CaPd2Si2 (I4/mmm): calculated and measured properties

Lattice constant a: calculated: DFT-PBE 4.224 Å; DFT-PBEsol 4.161 Å; DFT-r2SCAN 4.195 Å | expt.: 4.22 Å
Lattice constant c: calculated: DFT-r2SCAN 9.886 Å; DFT-PBE 9.909 Å; DFT-PBEsol 9.846 Å | expt.: 9.77 Å